{"compound": "Al₃GaP₄", "space_group": "P4̄3m", "method": "HSE06@PBE", "computed smallest direct gap [eV]": 2.356}
{"compound": "Cu", "experiment": "bulk modulus 140 GPa (fcc)", "method": "GGA-PBE", "bulk modulus [GPa]": 135}
{"compound": "Cd₂O₆SnTi", "space_group": "R3", "system": "-1% biaxial strain in the (0001) plane", "method": "PET-OMAD-S (machine-learned potential)", "energy relative to the unstrained cell [meV/atom]": 2.231, "mean in-plane stress, positive in tension [GPa]": -2.920}
{"compound": "MgGeO3", "space_group": "R32", "system": "-2.4% biaxial strain in the (0001) plane", "method": "SevenNet-l3i5 (machine-learned potential)", "energy relative to the unstrained cell [meV/atom]": 14.17, "mean in-plane stress, positive in tension [GPa]": -9.717}
{"compound": "BaO₂Pd", "space_group": "P4/mmm", "method": "SevenNet-l3i5 (machine-learned potential)", "formation energy [eV per atom]": -1.53}
{"compound": "alpha-Ga₄GeO₈", "space_group": "C2/m", "system": "+4.5% shear strain between [010] and [001]", "method": "r²SCAN", "mean distance to the nearest neighbour [Å]": 1.851, "shortest distance from O to its first shell of neighbours [Å]": 1.822, "longest distance from O to its first shell of neighbours [Å]": 2.089}
{"compound": "ReS₄W", "system": "two-dimensional structure", "method": "GGA-PBE", "work function [eV]": 4.31}
{"compound": "CaCdGe", "space_group": "P6̄2m", "method": "revPBE", "remark": "doubtful: it includes the strain energy of another functional's geometry", "formation energy [eV per atom]": -0.41}
{"compound": "Mg₇SeTe₆", "space_group": "R3̄m", "method": "PET-OMAD-S (machine-learned potential)", "remark": "without LO-TO splitting", "highest zone-center phonon frequency [cm⁻¹]": 274}
{"compound": "ZnO", "space_group": "P42/mnm", "experiment": "ZnO (P63mc): density 5.61 g/cm³ (bulk)", "method": "PBE+D3(BJ)", "density [g/cm³]": 5.320, "mean distance to the nearest neighbour [Å]": 1.956, "lattice constant a [Å]": 5.564, "lattice constant c [Å]": 3.282, "shortest distance from Zn to another atom [Å]": 1.956}
{"compound": "GeSe", "system": "sheet", "method": "HSE06@PBE", "remark": "doubtful", "ionization potential [eV]": 6.52}
{"compound": "AlBi₂LaO₆", "space_group": "R3", "system": "at 7.5 GPa", "method": "HSE06@PBE", "computed band gap [eV]": 3.94}
{"compound": "TiO2", "space_group": "P42/nmc", "experiment": "TiO2 (anatase, I41/amd): band gap 3.2 eV", "method": "PW91", "computed band gap [eV]": 2.48}
{"compound": "AgBi₂", "space_group": "R3̄m", "system": "on the lattice of AgIn2", "method": "GGA-PBE", "mean distance to the nearest neighbour [Å]": 3.036, "mean distance from the Bi site to its 12 nearest neighbours [Å]": 3.274}
{"compound": "FTa₂", "space_group": "C2/m", "method": "r²SCAN", "density of states within about 0.2 eV of the Fermi level [states/eV per atom]": 0.555, "mean Fermi velocity [10⁵ m/s]": 5.328}
{"compound": "BaNbSb2", "space_group": "I4/mmm", "method": "SevenNet-l3i5 (machine-learned potential)", "remark": "without LO-TO splitting", "highest zone-center phonon frequency [cm⁻¹]": 197}
{"compound": "GeNi₄Si₃", "space_group": "R3", "system": "-2.25% biaxial strain in the (10-10) plane", "method": "DFT-LDA", "density of states within about 0.2 eV of the Fermi level [states/eV per atom]": 0.359}
{"compound": "Co2FeGa", "space_group": "Fm-3m", "experiment": "volume 11.80 Å³/atom (diffraction)", "method": "GGA-PBEsol", "volume [Å³ per atom]": 11.2}
{"compound": "BeCd3S2Se2", "space_group": "P3m1", "system": "+1% biaxial strain in the (11-20) plane, other dimensions held", "method": "GLLB-SC", "mean electron effective mass [electron masses]": 0.17}
{"compound": "CrHfN₄Ti₂", "space_group": "Pmmm", "system": "-1% biaxial strain in the (001) plane", "method": "GGA-PBEsol", "longest distance from Ti to its first shell of neighbours [Å]": 2.184, "strain normal to the (001) plane [%]": 0.649}
{"compound": "MoNbNi₆", "space_group": "P6̄m2", "system": "at 2.5 GPa", "method": "GGA-PBE", "density of states within about 0.2 eV of the Fermi level [states/eV per atom]": 0.692}
{"compound": "AuHfPSi", "space_group": "P4/nmm", "method": "GGA-PBEsol", "volume [Å³ per atom]": 16.5}
{"compound": "AgInClBr", "space_group": "Amm2", "method": "DFT-LDA", "mean electron effective mass [electron masses]": 0.41}
{"compound": "NaSi", "space_group": "C2/c", "system": "+2.4% biaxial strain in the (001) plane, other dimensions held", "method": "GGA-PBE", "mean electron effective mass [electron masses]": 0.29}
{"compound": "tetragonal ClOY", "space_group": "P4/nmm", "system": "-1.5% biaxial strain in the (001) plane", "experiment": "unstrained ClOY (P4/nmm): volume 16.75 Å³/atom (diffraction)", "method": "MACE-MPA-0 (machine-learned potential)", "volume [Å³ per atom]": 16.7}
{"compound": "Br₃Cl₃V₂", "system": "two-dimensional structure", "method": "PBEsol+U", "largest spin moment on one atom [μB]": 1.997}
{"compound": "GaIn₃Mg₂O₈", "space_group": "R3̄m", "method": "r²SCAN", "formation energy [eV per atom]": -2.20}
{"compound": "Ge3Si3N8", "space_group": "Pm", "system": "+2% biaxial strain in the (010) plane", "method": "GGA-PBEsol", "mean electron effective mass [electron masses]": 0.36}
{"compound": "CoNi₃", "space_group": "R3̄m", "system": "-1.5% uniaxial strain along [0001], other dimensions held", "method": "DFT-LDA", "computed band gap [eV]": 0.00}
{"compound": "AuLi2AsTe4", "space_group": "P-42m", "system": "-1.6% biaxial strain in the (110) plane", "method": "GGA-PBEsol", "lattice constant a [Å]": 6.185, "lattice constant c [Å]": 6.128, "density [g/cm³]": 5.643, "mean distance to the nearest neighbour [Å]": 2.655, "shortest distance from Au to its first shell of neighbours [Å]": 2.673, "longest distance from Au to its first shell of neighbours [Å]": 2.688}
{"compound": "CoFe₄", "space_group": "Fmmm", "method": "GGA-PBEsol", "volume [Å³ per atom]": 10.9}
{"compound": "HfN₅Ti₄", "space_group": "I4/m", "system": "-3% biaxial strain in the (100) plane", "method": "GGA-PBEsol", "density of states within about 0.2 eV of the Fermi level [states/eV per atom]": 0.410, "energy relative to the unstrained cell [meV/atom]": 40.05, "mean in-plane stress, positive in tension [GPa]": -22.41}